First-principles data

Calculations on AsGaInN in R3m (-2% biaxial strain parallel to (11-20)) with DFT (PBEsol) yield a volume of 18 Å^3/atom.

With rev-vdW-DF2, we obtain for a sheet of GeSb2Se2Te2 (+1.2% biaxial strain in its plane) (remark: doubtful) a conduction band minimum below the vacuum level of 5.7 eV.

Calculations on Ni in I4/mmm with DFT (PBE) yield a volume of 11 Å^3/atom. Experimentally, Ni (Fm-3m) has a volume of 10.94 Å³/atom (293 K, diffraction).

With MACE-MPA-0 (machine-learned potential), we obtain for TiCo6Ge6 in P6/mmm (-3% biaxial strain in the (0001) plane) a volume of 13 Å^3/atom.

Calculations on orthorhombic PtSi (uniaxial strain ∥ [001]: +1.6%) with DFT (PBE) yield a maximum first-shell bond length around silicon of 2.880 Å and a mean transverse normal strain of -0.539 %.

With PBE0@PBE, we obtain for an ultrathin sheet of GaSe a conduction band minimum below the vacuum level of 3.1 eV.

With DFT (PBEsol), we obtain for BiFeO6Sc2 in R3 (+4.5% biaxial strain in (11-20), no Poisson relaxation) a largest atomic spin magnetic moment of 3.915 Bohr magnetons, an E_strain of 41.23 meV atom⁻¹ and a mean in-plane stress (negative in compression) of 11.01 GPa.

With WC, we obtain for monoclinic HfO2 a m_e* of 1.27 m0.

With PW91, we obtain for SnTe in Fm-3m (in the GeTe lattice) (remark: doubtful) an electronic density of states near the Fermi level (within about 0.2 eV) of 0.101 states/eV per atom.

Calculations on HSi in P-3m1 (-3% biaxial strain in (0001), no Poisson relaxation) with rev-vdW-DF2 yield a m_e* of 0.30 m0.

Calculations on B6La in Pm-3m (in the YB6 lattice) with SevenNet-l3i5 (machine-learned potential) yield a bulk modulus of 204 GPa. Measurements on unstrained B6La (Pm-3m) find a bulk modulus of 170 GPa (200 K, from elastic constants).

Calculations on SnSi4C5 in R3m with DFT (LDA) (remark: doubtful: it includes the strain energy of another functional's geometry) yield a formation energy per atom of 0.1 eV per atom.